Computed values

vdW-DF3-opt1 predicts that Al7As5Sb2 [I-4m2] (remark: doubtful: it includes the strain energy of another functional's geometry) has a formation energy of -0.39 eV per atom.

DFT-PBEsol gives Ta3NbHf2C6 [P3m1] (remark: without LO-TO splitting) a top zone-centre optical mode of 704 cm^-1.

DFT (LDA) predicts that Ti2ZnSn [P4/mmm] has a formation energy of -0.24 eV per atom.

AM05 predicts that La2NiAg [P4/mmm] (remark: doubtful: it includes the strain energy of another functional's geometry) has a formation energy of -0.18 eV per atom.

DFT (r2SCAN) predicts that ScPt2Ni [P4/mmm] has a density of states within about 0.2 eV of the Fermi energy of 0.517 states/eV per atom, a ⟨v_F⟩ of 3.696 10⁵ m/s, a spin polarization near the Fermi level of -64.67 % and a largest local spin magnetic moment μ_spin of 0.574 μ_B.

TM predicts that NiB4 [R-3m] has a density of states within about 0.2 eV of the Fermi energy of 0.162 states/eV per atom.

rVV10 predicts that Sn2NbTe2 [I4/mmm] has a density ρ of 7.322 g/cm³, a ⟨d_NN⟩ of 3.037 Å, a lattice constant a of 3.798 Å, a lattice constant c of 18.41 Å and a Sn-site bond length averaged over the 9 nearest neighbours of 3.085 Å.

MS-PBEl predicts that LaMn2AlGaC [P4mm] has a magnetic moment of 0.34 μ_B/atom.

HISS gives Sc2VZn [P4/mmm] (remark: not the ground state; doubtful) a density of states within about 0.2 eV of the Fermi energy of 0.507 states/eV per atom and a ⟨v_F⟩ of 4.023 10⁵ m/s.

PET-OMAD-S (machine-learned potential) predicts that Zn4S2SeTe [Cm] (on the lattice of Sn4S2SeTe) has a frequency of the lowest Γ-point optical mode (negative values denote imaginary frequencies) of 34.69 cm^-1.

DFT-PBEsol predicts that Na2SnGeCl6 [R3] has a second-order elastic constant C33 of 12.12 GPa, a second-order elastic constant C44 of 5.39 GPa, an isotropic Poisson ratio (VRH) of 0.301, a speed of sound (longitudinal, polycrystalline) of 2.393 km s⁻¹, a polycrystalline transverse sound velocity of 1.277 km s⁻¹ and a Θ_D (elastic) of 140.5 K.

When unstrained KCN (cubic, Fm-3m) is measured, the static permittivity is 6.2 (at 2 MHz). DFT-PBEsol predicts that KCN [Pmmn] (+4.5% shear strain between [001] and [100]) has a static ε_r of 4.9.

Measurements on In0.75Ga0.25P (P63mc) find a band gap of 1.6 eV (nanostructure, 10 K, photoluminescence assigned to band-to-band emission). HSEsol+SOC gives In3GaP4 [Pm] a theoretical E_gap of 1.32 eV.

DFT (r2SCAN) gives trizirconium tetranitride [C2/m] (remark: doubtful: two programs disagree under PBEsol) a ⟨d_NN⟩ of 2.172 Å, a lattice constant a of 10.70 Å, a lattice constant c of 5.704 Å and a Zr-site bond length averaged over the 6 nearest neighbours of 2.234 Å.

HISS predicts that NiAs-type IrSn (remark: without LO-TO splitting) has a top zone-centre optical mode of 179 cm^-1.

DFT-PBEsol predicts that Mg6ZnO7 [R-3m] has an average volume per atom of 9.4 Å³/atom.